First-principles data

* NbSnPtS$_6$, two-dimensional crystal: optB88-vdW mean density of states in a window of roughly ±0.4 eV centred on E$_F$ 0.360 states/eV per atom
* ordered In$_{0.6}$Ga$_{0.4}$ [I4/mmm, #139], Mg-for-In substitution (Mg$_\text{In}$) (12-fold site), substitution level 1/15: PET-OMAD-S (machine-learned potential) ΔE$_{sub}$ -0.2 eV
* Ti$_2$CN [R-3m, #166]: PBEsol volume 10 Å^3/atom
* barite-type BaSeO$_4$, (100) facet, t$_{film}$ = 13.7 Å: vdW-DF2 calculated VBM–CBM gap 3.3 eV
* SnPtS$_2$Se$_2$ [P2/m, #10]: r2SCAN+D3(BJ) volume 23 Å^3/atom
* Mg2ZnAl2Si3N8 [Pm]: SevenNet-l3i5 (machine-learned potential) bulk elastic modulus 175 GPa
* ordered Hf$_{0.5}$Zr$_{0.5}$Si, thin film exposing the (100) face, approximately 11 Å thick, indexed in the unit cell of the ordered structure: PBEsol vacuum work function 3.7 eV
* BP [P-6m2, #187], neutral B-on-P antisite (B$_\text{P}$) (site 2 of 2), 36-atom simulation cell: LDA (remark: doubtful) net spin magnetization integrated over the cell 0.141 μ_B, maximum local spin moment 0.042 μ_B
* NbW2MoSe8 [P3m1], In substituting for W (site 2 of 2), 1 in 8: GFN1-xTB (tight binding) (remark: doubtful: it relaxed to a cell whose proportions differ from the given one's by over 8%) mean density of states in a window of roughly ±0.4 eV centred on E$_F$ 0.456 states/eV per atom
* NaMnF$_4$ [P2$_1$/c, #14], (001) facet, t$_{film}$ = 11.2 Å: PBE electron affinity χ 5.0 eV
* Ge$_3$N$_4$ [I-43d, #220]: r²SCAN bulk elastic modulus 206 GPa [expt.: Ge3N4 (Fd-3m): bulk modulus = 322 GPa (laser ultrasonics)]
* Pb$_2$ZnO$_3$ [P4mm, #99], Tl-for-Pb substitution (Tl$_\text{Pb}$) (site 1 of 4), 12.5% Tl doping: rev-vdW-DF2 calculated ε(lowest unoccupied) − ε(highest occupied) 0.000 eV
* BiTaTe$_4$ [Pmn2$_1$, #31], (100) facet, t$_{film}$ = 5.8 Å: PBEsol ionization energy 4.8 eV
* ordered Ge$_{0.5}$Si$_{0.5}$O$_2$ [P2$_1$/c, #14], (001) facet, t$_{film}$ = 9.4 Å: HSE06@PBE calculated VBM–CBM gap 4.5 eV
* ZrSeTe [P3m1, #156], two-dimensional crystal, 1-layer: r2SCAN+D3(BJ) cleavage energy 0.4 J/m2
* TaMoO$_4$ [P-6m2, #187], Sb-for-Mo substitution (Sb$_\text{Mo}$), substitution level 1/4: PBEsol (remark: doubtful) mean density of states in a window of roughly ±0.4 eV centred on E$_F$ 0.441 states/eV per atom